Calculated properties

Task: estimate the PET-OMAD-S (machine-learned potential) result for Sc₄AlGaN₆ (P4/nmm) (+1.5% biaxial strain parallel to (100)).
Answer: energy relative to the unstrained cell 6.870 meV/atom and mean in-plane stress, positive in tension 6.895 GPa

Task: estimate the DFT (LDA) result for Ag6Cr2O8BrCl (P4mm) (-1% uniaxial strain along [100]).
Answer: volume 14.8 Å³ per atom

Task: estimate the EAM (force field) result for Cu₅Pt₃Ni₂ (P2/m) (remark: doubtful: it relaxed to a cell whose proportions differ from the given one's by over 8%).
Answer: shear modulus (Hill average) 52.98 GPa, Young's modulus (Hill average) 144.2 GPa, Poisson's ratio (Hill average) 0.361, longitudinal speed of sound in a polycrystal 4.144 km/s, transverse speed of sound in a polycrystal 1.935 km/s and elastic Debye temperature 283.5 K

Task: estimate the DFT-PBEsol result for ZrNbW2N4 (Pmm2) (-1% biaxial strain in the (001) plane).
Answer: volume 10.3 Å³ per atom

Task: estimate the LDA (VWN) result for Zr₃Mn₃Bi₂ (R32) (without spin polarization) (remark: doubtful: it includes the strain energy of another functional's geometry).
Answer: energy relative to the ferromagnetic start -63.76 meV per Mn atom

Task: estimate the rigid-ion Morse (force field) result for GeSiO4 (P63) (-1.5% uniaxial strain along [0001]) (remark: doubtful).
Answer: energy relative to the unstrained cell 2.137 meV/atom and uniaxial stress, positive in tension -2.410 GPa

Q: What does DFT (r2SCAN) give for LaFe₂Si₂ (I4/mmm)?
A: The density of states within about 0.2 eV of the Fermi level is 0.574 states/eV per atom.

Q: What does DFT-PBE give for anti-NiAs-type niobium nitride (initially P63/mmc)?
A: The density of states within about 0.2 eV of the Fermi level is 0.203 states/eV per atom and the mean Fermi velocity is 4.499 10⁵ m/s.

Q: What does GW (G₀W₀@PBE) give for tetragonal lead titanate (P4mm)?
A: The calculated smallest direct gap is 3.910 eV.

Task: estimate the r2SCAN+D3(BJ) result for Al3PAs2 (Imm2).
Answer: hole mass (harmonic mean over directions) 0.305 m_e

Q: What does DFT-PBEsol give for Pb₂TiZrO₆ (P4/mmm) (remark: doubtful)?
A: The mean electron mass is 0.75 electron masses.

Task: estimate the HSE06@PBE result for AlBN2 (Amm2).
Answer: calculated band gap 3.54 eV

Task: estimate the DFT (LDA) result for Ge₃Sb₂Se₃Te₃ (C2/m) (+2.4% (001) biaxial strain, out-of-plane dimension fixed).
Answer: density of states within about 0.4 eV of the Fermi level 0.322 states/eV per atom, energy relative to the unstrained cell 12.36 meV/atom and mean in-plane stress, positive in tension 2.888 GPa

Task: estimate the HSE06+D3(BJ) result for vacancy-ordered double perovskite rubidium hexaiodopalladate (-1.5% axial strain in the [111] direction).
Answer: calculated smallest direct gap 0.370 eV

When unstrained SnSe2 (trigonal, P-3m1) is measured, the electron mass is 2.9 m_e (density-of-states).
Q: What does PBE+D3(BJ) give for 1T-tin diselenide (shear strain of +2.25% between the [112̄0] and [11̄00] directions) (remark: doubtful: the gap is so narrow that the bands may be inverted)?
A: The mean electron mass is 0.26 electron masses.

Q: What does DFT (LDA) give for ScAlTa₂O₈ (Imm2)?
A: The hole mass (harmonic mean over directions) is 2.076 m_e.

Task: estimate the DFT (LDA) result for SrPbNbTiO₆ (I4̄).
Answer: density 7.248 g/cm³, mean distance to the nearest neighbour 2.098 Å, lattice constant a 5.548 Å, lattice constant c 7.913 Å and mean distance from the Nb site to its 6 nearest neighbours 1.990 Å

Q: What does PBE+D3(BJ) give for VAsH (P3m1)?
A: The volume is 12.6 Å³ per atom.

Experiment gives TiO2 (rutile, P42/mnm) a highest zone-centre phonon of 826 cm⁻¹ (Raman-active B2g mode).
Q: What does SevenNet-0 (machine-learned potential) give for baddeleyite-type TiO2 (P21/c) (remark: without LO-TO splitting)?
A: The top optical phonon is 751 cm⁻¹.

When GaP (F-43m) is measured, the highest zone-centre phonon is 367.3 cm⁻¹ (zinc blende, 300 K, Raman scattering).
Task: estimate the DFT (r2SCAN) result for zinc-blende gallium phosphide (remark: without LO-TO splitting).
Answer: top optical phonon 362 cm⁻¹

Experimentally, unstrained CuGaTe2 (I-42d) has a longitudinal speed of sound of 3.985 km/s (polycrystal, ultrasonic pulse-echo), a transverse speed of sound of 2.115 km/s (polycrystal, ultrasonic pulse-echo) and a Debye temperature of 226.2 K (extrapolated to 0 K).
Q: What does DFT-PBEsol give for chalcopyrite copper gallium telluride (at the lattice parameters of CuAlTe₂)?
A: The elastic constant C33 is 78.06 GPa, the elastic constant C44 is 35.73 GPa, the Poisson's ratio (Hill average) is 0.292, the longitudinal speed of sound in a polycrystal is 3.897 km/s, the transverse speed of sound in a polycrystal is 2.111 km/s and the elastic Debye temperature is 234.3 K.

Experimentally, unstrained ZrSiS (tetragonal PbFCl-type, P4/nmm) has a highest zone-centre phonon of 347 cm⁻¹ (single crystal, 300 K, Raman spectroscopy).
Q: What does DFT (LDA) give for ZrSiS (zirconium silicon sulfide) (P4/nmm) (-0.5% biaxial strain parallel to (001)) (remark: without LO-TO splitting)?
A: The top optical phonon is 381 cm⁻¹.

Q: What does PW91 give for VAg₃ (Pm3̄m) (+0.5% axial strain in the [111] direction)?
A: The density of states within about 0.2 eV of the Fermi level is 0.706 states/eV per atom, the mean Fermi velocity is 3.351 10⁵ m/s, the spin polarisation near the Fermi level is 33.16 % and the largest spin moment on one atom is 2.623 μB.

Task: estimate the DFT-PBE result for WMoN (I4̄m2).
Answer: density of states within about 0.2 eV of the Fermi level 0.635 states/eV per atom

Experiment gives unstrained LaGa2 (P6/mmm) a volume of 23.71 Å³/atom (diffraction).
Q: What does DFT (r2SCAN) give for LaGa₂ (P6/mmm) (+1.5% biaxial strain parallel to (0001))?
A: The volume is 24.5 Å³ per atom.

Q: What does PET-MAD-S 1.6+D3(BJ) (machine-learned potential) give for CsNa₂CuS₂ (P4mm) (remark: without LO-TO splitting)?
A: The top optical phonon is 377 cm⁻¹.

Q: What does DFT-PBE give for KAg₂TaS₄ (I4̄2m)?
A: The energy of formation is -0.72 eV per atom.

Task: estimate the PBE0 result for Pb₂TiSnO₆ (Amm2) (shear strain of +4.5% between the [001] and [010] directions).
Answer: calculated smallest direct gap 3.948 eV

Task: estimate the PET-OMat-S (machine-learned potential) result for Fe₅Ni (C2/m) (-1.2% axial strain in the [010] direction).
Answer: volume 11.5 Å³ per atom

Q: What does DFT (LDA) give for wurtzite copper hydride (+2% biaxial strain parallel to (101̄0))?
A: The energy relative to the unstrained cell is 2.720 meV/atom and the mean in-plane stress, positive in tension is 2.978 GPa.

Q: What does DFT (r2SCAN) give for BaTiSe₃ (barium titanium selenide) (Amm2)?
A: The volume is 26.6 Å³ per atom.

Q: What does DFT-PBEsol give for Zr₂CN (P4/mmm) (+3% axial strain in the [001] direction)?
A: The density of states within about 0.2 eV of the Fermi level is 0.257 states/eV per atom, the mean Fermi velocity is 7.917 10⁵ m/s, the energy relative to the unstrained cell is 15.25 meV/atom and the uniaxial stress, positive in tension is 12.92 GPa.